Calculated properties

γ-NiB$_4$O$_7$ / r2SCAN+U / calculated minimum direct energy gap: 3.79 eV
C13H13ClFNO6 (space group P21) / r2SCAN+rVV10 / calculated minimum direct energy gap: 2.95 eV
(NH$_4$)$_2$PO$_2$NH$_2$S (space group P-1) / HSE06 / calculated minimum direct energy gap: 5.42 eV / calculated SOC-corrected band gap: 5.35 eV
TiSi2-type RuAl$_2$ / GW (G₀W₀@HSE06) / calculated minimum direct energy gap: 1.67 eV / quasiparticle renormalization factor Z at the VBM: 0.80 / renormalisation factor Z at the conduction-band minimum: 0.75
K2UPuSe4 (space group P2/m) / HSE06 / calculated minimum direct energy gap: 0.90 eV
PbCuSF (space group P4/nmm) / HSE06 / calculated minimum direct energy gap: 2.14 eV / calculated SOC-corrected band gap: 1.70 eV / calculated SOC-corrected minimum direct gap: 1.94 eV
NaMnBi (space group P4/nmm) / HSE06 / calculated minimum direct energy gap: 1.11 eV
lanthanum calcium oxyborate (space group Cm) / HSE06 / calculated minimum direct energy gap: 6.06 eV / calculated SOC-corrected band gap: 6.06 eV
Ca$_3$Cd$_2$O$_5$ (space group C2/m) / HSE06 / calculated minimum direct energy gap: 3.43 eV / calculated SOC-corrected band gap: 3.10 eV
RbK2TbV2O8 (space group P-3m1) / HSE06 (remark: 4f levels left out) / calculated minimum direct energy gap: 5.10 eV
CdC$_4$N$_2$H$_4$Cl$_2$ (space group C2/m) / GW (G₀W₀@r2SCAN) / calculated minimum direct energy gap: 5.53 eV / quasiparticle renormalization factor Z at the VBM: 0.79 / renormalisation factor Z at the conduction-band minimum: 0.80 / calculated SOC-corrected band gap: 5.29 eV / calculated SOC-corrected minimum direct gap: 5.53 eV
CaInF$_5$ (space group Immm) / HSE06 / calculated minimum direct energy gap: 7.50 eV / calculated SOC-corrected band gap: 7.36 eV
SrCdInCl$_5$ (space group C2/c) / r2SCAN+rVV10 / calculated minimum direct energy gap: 3.65 eV
VNCl4 (space group P-1) / r2SCAN+U+rVV10 / calculated minimum direct energy gap: 1.71 eV
CsRbHgCl$_4$ (space group P2$_1$/m) / HSE06 / calculated minimum direct energy gap: 4.10 eV / calculated SOC-corrected band gap: 4.09 eV / calculated SOC-corrected minimum direct gap: 4.09 eV
SrMnB2O5 (space group Pbca) / r2SCAN+U / calculated minimum direct energy gap: 4.21 eV
Ba$_2$ZnN$_2$ (space group I4/mmm) / GW (G₀W₀@r2SCAN) / calculated minimum direct energy gap: 1.52 eV / quasiparticle renormalization factor Z at the VBM: 0.71 / renormalisation factor Z at the conduction-band minimum: 0.78 / calculated SOC-corrected band gap: 1.36 eV / calculated SOC-corrected minimum direct gap: 1.51 eV
CsSn$_5$Cl$_{11}$ (space group C2/m) / r2SCAN+rVV10 / calculated minimum direct energy gap: 3.12 eV / calculated SOC-corrected band gap: 2.81 eV
C18H14Cl2N2O2 (space group P-1) / HSE06 / calculated minimum direct energy gap: 4.23 eV / calculated SOC-corrected band gap: 4.20 eV
Co$_3$Sb$_4$O$_6$F$_6$ (space group R3) / HSE06 / calculated minimum direct energy gap: 3.67 eV / calculated SOC-corrected band gap: 3.63 eV
LiNbO3-type manganese titanate / HSE06 / calculated minimum direct energy gap: 3.33 eV
C$_{18}$H$_{22}$N$_2$O$_{10}$ (space group P-1) / HSE06 / calculated minimum direct energy gap: 3.24 eV / calculated SOC-corrected band gap: 3.19 eV
Na$_3$Fe(SO$_4$)$_3$ (space group R-3) / HSE06 / calculated minimum direct energy gap: 3.52 eV
GaTaO4 (space group Pna21) / HSE06 / calculated minimum direct energy gap: 5.00 eV / calculated SOC-corrected band gap: 4.85 eV / calculated SOC-corrected minimum direct gap: 4.96 eV [experiment: GaTaO4 (P2/c): band gap = 4.61 eV (powder, diffuse reflectance)]
C4H5BrN2S (space group Pca21) / HSE06 / calculated minimum direct energy gap: 3.19 eV / calculated SOC-corrected band gap: 3.08 eV
C$_{10}$H$_8$N$_6$O$_4$Tl$_2$ (space group P2$_1$/c) / HSE06 / calculated minimum direct energy gap: 3.34 eV / calculated SOC-corrected band gap: 3.27 eV / calculated SOC-corrected minimum direct gap: 3.34 eV
Ca$_2$BiInO$_6$ (space group R-3) / HSE06 / calculated minimum direct energy gap: 2.46 eV / calculated SOC-corrected band gap: 2.42 eV / calculated SOC-corrected minimum direct gap: 2.46 eV
C$_{10}$H$_{14}$MgN$_4$O$_8$ (space group P-1) / r2SCAN+rVV10 / calculated minimum direct energy gap: 3.51 eV
KCo(CO$_3$)(PO$_4$) (space group P-1) / HSE06 / calculated minimum direct energy gap: 2.55 eV
KCr$_3$O$_8$ (space group C2/m) / HSE06 / calculated minimum direct energy gap: 3.25 eV
Ba$_7$CaIr$_2$O$_{12}$ (space group R32) / HSE06 / calculated minimum direct energy gap: 1.33 eV
NaIrCl$_6$ (space group C2/c) / r2SCAN+rVV10 / calculated minimum direct energy gap: 0.12 eV